Computed values

r2SCAN+rVV10 run on Ge2SiH (space group P-3) finished: theoretical bandgap = 0.8 eV
HSE06 run on MgSc2Te4 (space group No. 227) finished: theoretical bandgap = 1.1 eV
GGA-PBEsol run on LaNi5Sb3 (space group Cmcm) finished: theoretical bandgap = 0.0 eV
HSE06 run on AgGaSeS (space group No. 24) finished: theoretical bandgap = 1.8 eV; vs expt.: AgGaSeS (alloy, I-42d): band gap 2.33 eV (nanostructure, UV-vis absorption edge extrapolation)